DFT results

ZrW3Si2Ge2 (space group Pmm2) by PBEsol -> mean atomic volume 15.8 Å³/atom
Nb4VN5 (space group I4/mmm), +3% biaxial strain in the (100) plane by HSE06 -> highest spin moment of any atom 1.592 Bohr magnetons
HfTiO4 (space group I-4m2), -1.6% biaxial strain in the (001) plane by PBEsol -> lattice parameter along the a axis 3.823 Å, lattice parameter c 10.27 Å, mass density 6.427 g/cm³, average nearest-neighbor distance ⟨d_NN⟩ 1.970 Å, shortest Hf nearest-neighbour distance 2.000 Å, distance from Hf to its farthest first-shell neighbor 2.162 Å; vs experiment: unstrained HfTiO4 (Pbcn): density = 7.21 g/cm³
Mg7S5Se2 (space group I-4m2) by SevenNet-l3i5+D3(BJ) (machine-learned potential) -> E_f -1.42 eV atom⁻¹
Ga2AlPAs2 (space group C2) by WC -> conduction-band effective mass 0.10 m_e
TiSiC2 (space group R3m) by PET-OMAD-S (machine-learned potential) -> elastic stiffness constant C44 35.55 GPa, Poisson's ratio (Voigt–Reuss–Hill average) 0.329, polycrystalline longitudinal sound velocity 8.739 km s⁻¹, shear sound speed (polycrystalline) 4.417 km s⁻¹, θ_D from elastic constants 650.5 K
Al5InGa2P2As6 (space group Pm) by RPBE -> directional harmonic mean hole mass ⟨1/m_h*⟩⁻¹ 0.331 m_e
ZrTiO4 (space group F-43m), on the lattice of GeTiO4 by PBE -> calculated E_gap 4.82 eV; vs experiment: unstrained ZrTiO4 (alloy, Pbcn): band gap = 3.65 eV (diffuse reflectance at room temperature)
CrTiNbN3 (space group P-3m1), +3.6% uniaxial strain along [0001] by PBEsol -> net magnetization 0.36 μB per atom
wurtzite AlSb, +4.5% shear strain between [1-100] and [0001] by GLLB-SC -> calculated direct band gap 1.817 eV; vs experiment: unstrained AlSb (phase not stated): smallest direct gap = 2.2 eV (77 K)
MgZnO2 (space group P3m1), P3m1 order with 17% unlike pairs by PBEsol -> mean atomic volume 11.8 Å³/atom
4H-Ge, +1.5% biaxial strain in the (0001) plane by Tersoff (force field) -> mean atomic volume 23.2 Å³/atom; vs experiment: unstrained Ge (Fd-3m): volume = 22.64 Å³/atom (298 K, diffraction)